DFT results

## Al3BP4 [P-43m]
PBEsol results
volume per atom: 18.0 Å3/atom

## NaLiTaNbO6 [#146]
SevenNet-l3i5 (machine-learned potential) results
volume per atom: 11.9 Å3/atom

## Sc2O3 [Pbcn]
MACE-MPA-0 (machine-learned potential) results
volume per atom: 11.5 Å3/atom
expt.: Sc2O3 (Ia-3): volume = 11.96 Å³/atom (diffraction)

## Al2PAs [#160]
PBE results
volume per atom: 22.2 Å3/atom